r²SCAN predicts that NiPtAl$_{2}$ [P4/mmm, #123] (+1.6% strain applied along the [001] axis) (remark: without LO-TO splitting) has a highest Γ-point phonon frequency of 345 cm-1.
PBEsol predicts that Na4AgCl5 [R-3m] has an E$_{form}$ of -1.56 eV per atom.
As measured, unstrained Li2O (Fm-3m) has a volume of 8.23 Å³/atom (diffraction). LDA predicts that Li2O [P42/mnm] (+2% biaxial strain in the (001) plane) has an average volume per atom of 9.3 Å3/atom.
HSEsol+SOC gives TaVPd$_{2}$Al$_{2}$ [P$\bar{4}$m2, #115] (remark: doubtful) an electron effective mass m* of 0.25 m₀.